Simulation summary

Formula	Space group	Case	observed	Theory	Remark	Result
V2CrMn	Fm-3m	-	-	DFT-r2SCAN	-	volume 11.9 Å³/atom
GeSi11C2	R3m	-	-	DFT-r2SCAN	-	density of states within about 0.4 eV of the Fermi level 0.070 states/eV per atom
Rh₂CoRu₅Ni₄	Cm	-	-	r2SCAN+rVV10	-	computed band gap 0.00 eV
rock-salt LaTe	-	-	bulk modulus 60.6 GPa	rev-vdW-DF2	-	bulk modulus 59 GPa
PdCuZn₂	P4/mmm	neutral Pd vacancy defect, 32-atom cell, from the pure elements	-	rev-vdW-DF2	doubtful: it includes the strain energy of another functional's geometry	formation energy 1.45 eV
SnGeSTe	Pm	-	-	DFT-r2SCAN	-	computed smallest direct gap 0.839 eV
V₆RuPd	Pm3̄	neutral vanadium-on-Ru antisite, 32-atom cell, from the pure elements	-	r2SCAN+D3(BJ)	-	formation energy 1.06 eV
ScIn2AlN4	R-3m	neutral N vacancy (next to 3 In and 3 Sc), 32-atom cell, from the pure elements	-	DFT-r2SCAN	-	formation energy 3.37 eV
MgSc₃Fe₈	R3m	neutral Sc vacancy defect (next to 12 Fe and 4 Sc), 36-atom cell, from the pure elements	-	DFT-r2SCAN	-	formation energy 3.78 eV
LaSeO3F	P21/m	-	-	DFT-r2SCAN	-	volume 19.5 Å³/atom
MgHfAgZn	F-43m	-	-	r2SCAN-L	-	computed band gap 0.00 eV
Ir₂Pt(0001) slab	P3̄m1	20.0 Å film	-	DFT-HSE06	-	work function 5.72 eV
In₃NAsSb	Imm2	C-for-N substitution, 1 in 5	-	r2SCAN+SOC	-	density of states within about 0.4 eV of the Fermi level 0.195 states/eV per atom
Mg2Zn2S3Te	Cm	(010) surface, 4.0 Å film	-	DFT-HSE06	-	computed smallest direct gap 4.043 eV
β1-Cu3Al	Fm-3m	Cr substituting for Cu (next to 4 Al and 4 Cu), 1 in 24	-	r2SCAN+rVV10	-	density of states within about 0.4 eV of the Fermi level 0.282 states/eV per atom; spin polarisation near the Fermi level -6.88 %; largest spin moment on one atom 3.370 μB
CaAg2ZnF8	C2/m	(010) surface, 10.3 Å film	-	vdW-DF3-opt2	-	work function 7.33 eV
LiFeTi₂O₆	R3	-	-	r2SCAN+rVV10	not the ground state	largest spin moment on one atom 4.017 μB
MnP-type IrSi(110) slab	-	7.0 Å film	-	SOGGA	-	density of states within about 0.2 eV of the Fermi level 0.486 states/eV per atom
Fe₆Co₅Ni(101̄0) slab	P3̄m1	3.4 Å film	-	PBEsol+SOC	-	work function 4.37 eV
NbRh2Al	P4/mmm	(110) surface, 4.1 Å film	-	TM	-	density of states within about 0.2 eV of the Fermi level 0.978 states/eV per atom
WMo₄Ge₁₀	Fmmm	Bi-for-Ge substitution (next to 5 Ge, 2 Mo and 3 W), 1 in 30	-	rev-vdW-DF2	doubtful: it includes the strain energy of another functional's geometry	substitution energy 2.33 eV
FeCoTe4	P2/m	sheet, 1 layer	-	rVV10	-	formation energy 0.08 eV/atom
Ti₄CoBi₂	C2/c	neutral Co vacancy defect, 28-atom cell	-	DFT-PBEsol	doubtful: it relaxed to a cell whose proportions differ from the given one's by over 8%	density of states within about 0.4 eV of the Fermi level 1.096 states/eV per atom
TaAlB(100) slab	Cmcm	9.9 Å film	-	DFT-HSE06	doubtful: it includes the strain energy of another functional's geometry	surface energy 3.15 J/m2
SrCo₂Sb₂(101) slab	I4/mmm	8.0 Å film	-	DFT-HSE06	-	density of states within about 0.2 eV of the Fermi level 0.210 states/eV per atom; spin polarisation near the Fermi level 35.06 %; largest spin moment on one atom 1.991 μB
Ti3V	-	(110) film, about 11 Å thick, with Ta for the outermost Ti	-	DFT-r2SCAN	-	density of states within about 0.2 eV of the Fermi level 1.549 states/eV per atom
VRh₃	P6₃/mmc	-	-	MVS	-	density of states within about 0.4 eV of the Fermi level 0.797 states/eV per atom
Nb2AsP	Pc	-	-	DFT-HSE06	-	computed widest gap near the Fermi level 0.312 eV
ZrSi2	Cmcm	(100) surface, 7.3 Å film	-	DFT-r2SCAN	-	density of states within about 0.2 eV of the Fermi level 0.674 states/eV per atom
Hf₃Rh₂In₃	P31m	Sn-for-In substitution, 1 in 18	-	DFT (LDA)	doubtful: it includes the strain energy of another functional's geometry	substitution energy -0.23 eV
Ta₂Zn₃Al₃	Pmmm	neutral Zn-on-Al antisite (site 2 of 3), 32-atom cell, from the pure elements	-	DFT-HSE06	doubtful: it includes the strain energy of another functional's geometry	formation energy -0.04 eV
BaCdBiF(100) slab	P4/nmm	4.6 Å film	-	DFT-HSE06	-	mean distance to the nearest neighbour 2.706 Å; distance between the film's outermost nuclei 3.656 Å; shortest distance between two atoms 2.525 Å